DFT results

Task: estimate the PBE+D3(BJ) result for HfVS4 (space group No. 164) (under biaxial strain of +2% in the (0001) plane).
Answer: atomic volume 19 Å^3/atom

Q: What does DFT-LDA give for PdGe (space group No. 194)?
A: The atomic volume is 16 Å^3/atom.
As measured, PdGe (Pnma) has a volume of 15.75 Å³/atom (diffraction).